LDA gives CsSrP (P4/nmm, no. 129) (remark: without LO-TO splitting) a highest Γ-point phonon frequency of 209 cm-1. GGA-PBEsol predicts that SrCaBr4 (Cmmm) has an atomic volume of 35.3 A^3/atom. r²SCAN predicts that BaSrAu2P2 (P-3m1, no. 164) (fixed BaSrAg2P2 cell) has a lowest Γ-point phonon frequency excluding acoustic modes (imaginary reported as negative) of 53.05 cm-1. LDA gives K2NiF4-type rubidium tetrafluoromanganate(II) an atomic volume of 16.4 A^3/atom. HSE predicts that Sr4As2HBr (R-3m, no. 166) has a calculated Eg (direct) of 2.304 eV and a hole effective mass mh* harmonically averaged over directions of 0.798 m₀. vdW-DF2 predicts that La4NiIn3 (Pmm2, no. 25) has a DOS within ~0.2 eV of EF of 1.149 states/eV per atom. r²SCAN predicts that BaCa2Sb2 (P-3m1, no. 164) (remark: without LO-TO splitting) has a highest Γ-point phonon frequency of 185 cm-1. PET-OMat-S (machine-learned potential) gives Ta3Nb5Au2 (Amm2) a formation enthalpy of -0.06 eV/atom. GGA-PBEsol gives ordered CaS0.8Se0.2 (C2/m, no. 12) a lowest Γ-point phonon frequency excluding acoustic modes (imaginary reported as negative) of 103.2 cm-1, a one-third of the trace of the high-frequency dielectric tensor of 5.343 and a long-wavelength refractive index n∞ averaged over polarisation directions of 2.312. PET-MAD-S 1.6 (machine-learned potential) predicts that MgZr2Al (I4/mmm, no. 139) has a modulus of rigidity (Hill average) of 37.16 GPa, a Young's modulus E in the Hill approximation of 96.39 GPa, an elastic stiffness coefficient c11 of 108.7 GPa, an elastic stiffness coefficient c12 of 69.81 GPa, an elastic stiffness coefficient c13 of 63.69 GPa and an elastic stiffness coefficient c33 of 102.2 GPa. In experiments on Sc (P63/mmc), the C33 is 106.9 GPa (α, hcp, 300 K), the C44 is 27.5 GPa (single crystal, 300 K), the Poisson's ratio is 0.27 (polycrystal, 298 K), the longitudinal speed of sound is 5.57 km/s (polycrystal, transducer transit time) and the transverse speed of sound is 3.07 km/s (polycrystal, transducer transit time). GGA-PBEsol gives hcp scandium an elastic stiffness coefficient c33 of 105.9 GPa, an elastic stiffness coefficient c44 of 32.52 GPa, a largest normal-mode wavenumber at the simulation cell's Brillouin-zone center of 235.3 cm-1, a Poisson's ratio (Voigt–Reuss–Hill average) of 0.250, a longitudinal acoustic velocity (polycrystalline average) of 5.721 km s⁻¹ and a transverse elastic wave velocity in the polycrystal of 3.302 km s⁻¹. DD-PBE0 gives Hf2PtS4Se2 (P3m1, no. 156) a calculated Eg (direct) of 1.770 eV. LDA gives Mg2Cd (C2/c, no. 15) (fixed Mg2Rh cell) a DOS within ~0.2 eV of EF of 0.295 states/eV per atom. rVV10 gives WOBr3 (C2/m) an atomic volume of 25.2 A^3/atom. GGA-PBEsol predicts that Lu2TiO5 (C2/c, no. 15) has a lowest Γ-point phonon frequency excluding acoustic modes (imaginary reported as negative) of -117.4 cm-1, a one-third of the trace of the high-frequency dielectric tensor of 5.162 and a long-wavelength refractive index n∞ averaged over polarisation directions of 2.272. SG4 predicts that RbCaSbI6 (P312) has a bulk elastic modulus of 7 GPa. r²SCAN gives ordered AlP0.5As0.5 (R3m, no. 160) (biaxially strained by +0.75% in the (0001) plane) a strain energy per atom of 1.402 meV atom⁻¹ and an average in-plane normal stress (+ tensile, − compressive) of 1.377 GPa. r²SCAN gives LaNiSi (I4_1md, no. 109) a formation enthalpy of -0.74 eV/atom. PET-OMAD-S (machine-learned potential) predicts that MgZrRu4 (F-43m, no. 216) (biaxially strained by +1% in the (001) plane) has a strain energy per atom of -0.983 meV atom⁻¹ and an average in-plane normal stress (+ tensile, − compressive) of 1.113 GPa. GGA-PBEsol predicts that Ac3O4Br (P4/mmm, no. 123) has a lowest Γ-point phonon frequency excluding acoustic modes (imaginary reported as negative) of 34.47 cm-1, a one-third of the trace of the high-frequency dielectric tensor of 4.392, a long-wavelength refractive index n∞ averaged over polarisation directions of 2.096 and a ne − no of -0.112. Experiment gives CaTa2O6 (phase not stated) a band gap of 4.0 eV. HSE predicts that calcium metatantalate (P4/mmm, no. 123) has a calculated band gap of 3.60 eV. GGA-PBEsol predicts that B3N2P (Imm2, no. 44) (biaxially strained by -1% in the (100) plane) has a lowest Γ-point phonon frequency excluding acoustic modes (imaginary reported as negative) of 355.2 cm-1, a directionally averaged lattice thermal conductivity κL at 300 K of 212.3 W/(m·K) and an isotopically pure lattice thermal conductivity κ_pure at 300 K, averaged over x, y and z of 237.7 W/(m·K). TM gives MgTiRhIn (F-43m, no. 216) an electron band mass of 1.23 m₀. r²SCAN+D3(BJ) predicts that Hf3Se4Te2 (C2/m) (-4.5% biaxial strain in the (100) plane) has a lowest Γ-point phonon frequency excluding acoustic modes (imaginary reported as negative) of 45.04 cm-1. r²SCAN gives Cu3AgIn (Cm, no. 8) (pressurized to 10 GPa) an atomic volume of 13.6 A^3/atom. r²SCAN+SOC predicts that Ba2Rh2Si (R-3m, no. 166) has a formation enthalpy of -0.58 eV/atom. PET-OMat-S (machine-learned potential) predicts that La2AgCu (P4/mmm, no. 123) has an atomic volume of 26.2 A^3/atom. GGA-PBEsol gives MgZnPtO4 (Imma) (remark: doubtful) a total (electronic + ionic) dielectric constant of 10.0. GGA-PBEsol predicts that Cs3LaLu2S6 (Cm, no. 8) has a formation enthalpy of -1.86 eV/atom. rev-vdW-DF2 gives CsLiHgTe2 (Cmme, no. 67) (remark: doubtful) a hole effective mass mh* harmonically averaged over directions of 1.103 m₀. WC predicts that Ag3PSe4 (P-43m, no. 215) has a DOS within ~0.2 eV of EF of 0.206 states/eV per atom. r²SCAN gives BeZn3O4 (I-42m, no. 121) (pressurized to 7.5 GPa) a lowest Γ-point phonon frequency excluding acoustic modes (imaginary reported as negative) of 139.7 cm-1.